DFT results

* ZnYPS (R-3m): HSE06+D3 computed energy band gap 1.83 eV
* SnAg3La4 (I4/mmm), (100)-oriented surface, 10.8 Å thick layer: HSE06 hybrid DFT computed energy band gap 0.00 eV
* AuYO2 (R-3m): HISS computed energy band gap 3.95 eV
* Y2CI2 (R-3m), two-dimensional crystal, 2L: HSEsol computed energy band gap 1.11 eV
* RuTaSi (Pnma), (010)-oriented surface, 7.7 Å thick layer: optB88-vdW computed energy band gap 0.00 eV [lab value: bulk RuTaSi (Ima2): band gap = 0 eV (a metal, no gap)]
* Al2GaBP4 (P3m1), (11-20)-oriented surface, 7.4 Å thick layer: HSE06 hybrid DFT computed energy band gap 2.16 eV
* VZr2Hf2N5 (C2/m), (110)-oriented surface, 11.9 Å thick layer: HISS computed energy band gap 0.00 eV
* FeAs4 (C2/m), (001)-oriented surface, 13.9 Å thick layer: HSE06 hybrid DFT computed energy band gap 0.00 eV